Computed values

r²SCAN+rVV10 gives ZnInGaSnP$_{4}$ in I$\bar{4}$ (temperature: 300) a c-axis lattice thermal conductivity at 300 K from the Boltzmann transport equation with r2SCAN of 37.48 W/mK.
r²SCAN, of the electrons alone, at long wavelengths predicts that ReO3-type CaHfF$_{6}$ has a birefringence δ of 0.000 and an optical refractive index of 1.370.
r²SCAN+rVV10 predicts that In3Ir5S12 in C2/c has a crystallographic density D$_{x}$ of 6.97 g/cm^3, an E$_{compound}$ − E$_{competing}$ phases of 41 meV per atom and a cohesive energy of 4.69 eV/atom.
r²SCAN+rVV10 gives the (0001) face of LiGaGe$_{2}$Si$_{5}$As$_{2}$ in P31m (remark: may be polar) a specific surface energy of 0.57 J/m^2.
r²SCAN, from the optical spectrum gives Na$_{7}$As in P4/mmm a free-carrier plasma frequency ω$_{p}$ of 2.89 eV.
at 0 K, the Pockels tensor predicts that AgIn(SeO$_{4}$)$_{2}$ in C2/m has a largest component of the clamped Pockels tensor of 0.00 pm/V, a max. n³r^S/ε (ε parallel to the field) of 0.00 pm/V and a n³r^S in the optimum orientation of 0.0 pm/V.
HSE06 hybrid DFT predicts that GeO$_{2}$ (germanium oxide) in P$\bar{6}$2c has a volume per atom of 17.5 A^3/atom. As measured, GeO2 (P42/mnm) has a volume of 9.26 Å³/atom (diffraction).
r2SCAN meta-GGA gives the (10$\bar{1}$1) face of WB$_{4}$ (tungsten tetraboride) in P6$_{3}$/mmc a specific surface energy of 3.05 J/m^2.
revTPSS predicts that GaAl$_{4}$ in P$\bar{3}$m1 has a crystallographic density D$_{x}$ of 3.61 g/cm^3 and a total density of states (TDOS) at E$_{F}$ of 0.40 per eV per atom.
r2SCAN meta-GGA gives Zn$_{12}$GaAl$_{3}$Sb$_{8}$Te$_{10}$ in P1 a crystallographic density D$_{x}$ of 5.25 g/cm^3, an E$_{compound}$ − E$_{competing}$ phases of 37 meV per atom and a cohesive energy of 2.56 eV/atom.
r2SCAN meta-GGA predicts that the (210) surface of BaSrMgIrO6 in F-43m has a specific surface energy of 1.33 J/m^2.
r²SCAN, quasi-harmonic to first order predicts that Zn2Ge3O8 in P4332 has an average linear CTE at 300 K (r2SCAN) of 5.3 10⁻⁶/K, a mean linear CTE (300–1000 K, r2SCAN) of 6.9 10⁻⁶/K, an average Grüneisen parameter at 300 K (r2SCAN) of 0.91 and a constant-volume thermal pressure coefficient at 300 K from the r2SCAN functional of 2.52 MPa/K.
r2SCAN meta-GGA predicts that HfGeC$_{6}$ in P6$_{3}$mc has a bulk modulus K of 23 GPa.
the bands' velocities (r²SCAN, with PBEsol's spin-orbit correction) gives YTh$_{3}$C$_{2}$As$_{2}$ in R3m a plasma energy ħω_p calculated with r2SCAN, including any SOC shift of 2.51 eV.
r2SCAN meta-GGA predicts that AgTaTeO6 in Imma has a modulus of rigidity (G) of 86 GPa and a modulus of elasticity in tension of 214 GPa.
Boltzmann equation in r²SCAN+rVV10 gives CuAsTeSe in P2$_{1}$/c (temperature: 300) a direction-averaged lattice contribution to the thermal conductivity at 300 K from Boltzmann transport theory at the r2SCAN level of 2.78 W/mK, a 300 K lattice thermal conductivity (LTC) in the lowest-κ direction from r2SCAN Boltzmann transport calculations of 0.90 W/mK, an anisotropy factor κ$_{lat}$(max)/κ$_{lat}$(min) at T = 300 K from the BTE with the r2SCAN meta-GGA of 4.26, a r2SCAN BTE mode-averaged phonon linewidth normalized by frequency at 300 K of 1.80 % and a ratio of coherence conductivity κ$_{c}$ to total lattice thermal conductivity κ$_{L}$ at 300 K (BTE with the r2SCAN functional) of 4.27 %.